DFT results

Compound & Functional & Volume per atom [Å³/atom] & experimental value \\
\hline
wurtzite BN & SevenNet-l3i5 (machine-learned potential) & 6.0 & BN (F-43m): volume = 5.91 Å³/atom (diffraction) \\